Simulation summary

DFT-HSE06 predicts that ZnSb2O4 in #62 has a calculated direct band gap of 3.03 eV. DFT-HSE06 gives MoVLiS4 in #51 a calculated direct band gap of 1.55 eV. In experiments on Ga4Bi2O9 (Pbam), the band gap is 2.75 eV (powder). r2SCANh predicts that mullite-type Ga4Bi2O9 has a calculated direct band gap of 4.23 eV, a calculated Eg (with SOC) of 4.04 eV, a D_calc of 7.20 g/cm3 and an energy above the lowest-energy combination of other phases of -23 meV per atom. DFT-HSE06 gives K2SbOF5 in #8 a calculated direct band gap of 5.07 eV and a calculated Eg (with SOC) of 5.03 eV. HSEsol gives HfGeO4 in C2 a calculated direct band gap of 5.06 eV, a calculated Eg (with SOC) of 5.04 eV, a D_calc of 8.61 g/cm3 and an energy above the lowest-energy combination of other phases of 48 meV per atom. Experiment gives IrAsS (pyrite-type derivative) a density of 10.23 g/cm³ (298 K, X-ray density). DFT-HSE06 predicts that irarsite (IrAsS) in #198 has a calculated direct band gap of 2.93 eV, a D_calc of 10.28 g/cm3 and an energy above the lowest-energy combination of other phases of 6 meV per atom. DFT-HSE06 predicts that W4Gd2O15 in #14 has a calculated direct band gap of 5.49 eV and a calculated Eg (with SOC) of 5.40 eV. HSEsol gives ordered AlSe0.5S0.5 in #160 a calculated direct band gap of 3.18 eV, a calculated Eg (with SOC) of 2.11 eV, a D_calc of 2.87 g/cm3 and an energy above the lowest-energy combination of other phases of 46 meV per atom.